First-principles data

1. BaLaMn2S5 (P4/mmm), at 8 GPa: PBEsol unit cell dimension a 4.503 Å, lattice parameter c 8.279 Å, mass density 5.404 g/cm³, average nearest-neighbor distance 2.407 Å, d_min(S–first shell) 2.196 Å, longest S bond length in the first coordination shell 2.260 Å
2. FePSe (P21/c, #14), +1.5% uniaxial strain along [001]: HSE06 unit cell dimension a 5.657 Å, cell length b 5.670 Å, lattice parameter c 5.807 Å, mass density 6.430 g/cm³, average nearest-neighbor distance 2.288 Å, d_min(P–first shell) 2.287 Å [experiment: unstrained FePSe (arsenopyrite type, P21/c): density 6.2 g/cm³ (298 K, X-ray density)]
3. Ir2Ni (P-3m1), +0.75% biaxial strain in the (11-20) plane: r2SCAN unit cell dimension a 2.693 Å, lattice parameter c 6.382 Å, mass density 18.47 g/cm³, average nearest-neighbor distance 2.582 Å, d_min(Ir–first shell) 2.582 Å, longest Ir bond length in the first coordination shell 2.733 Å
4. KRbSe2O8F2 (P1, #1), -3% biaxial strain in the (010) plane: r2SCAN unit cell dimension a 5.355 Å, cell length b 6.044 Å, lattice parameter c 7.389 Å, mass density 3.356 g/cm³, average nearest-neighbor distance 1.730 Å, d_min(Rb–first shell) 2.740 Å
5. In6NSb2PAs2 (Cm, #8), +2.4% biaxial strain in the (001) plane: r2SCAN unit cell dimension a 16.33 Å, cell length b 4.344 Å, lattice parameter c 9.879 Å, mass density 5.562 g/cm³, average nearest-neighbor distance 2.530 Å, d_min(Sb–first shell) 2.756 Å
6. UAuSb2 (P4/nmm, #129), +1% biaxial strain in the (001) plane: PBEsol unit cell dimension a 4.390 Å, lattice parameter c 9.550 Å, mass density 12.24 g/cm³, average nearest-neighbor distance 3.011 Å, d_min(U–first shell) 3.142 Å, longest U bond length in the first coordination shell 3.246 Å [experiment: unstrained UAuSb2 (P4/nmm): a = 4.375, c = 9.831 Å]
7. Ni3Pd3AgBi (Amm2), spins ferromagnetic: PBEsol unit cell dimension a 3.917 Å, cell length b 7.820 Å, lattice parameter c 7.502 Å, mass density 11.74 g/cm³, average nearest-neighbor distance 2.647 Å
8. SiGe7 (P-4m2, #115): r2SCAN unit cell dimension a 3.991 Å, lattice parameter c 11.27 Å, mass density 4.965 g/cm³, average nearest-neighbor distance 2.437 Å, d_min(Ge–first shell) 2.416 Å, longest Ge bond length in the first coordination shell 2.454 Å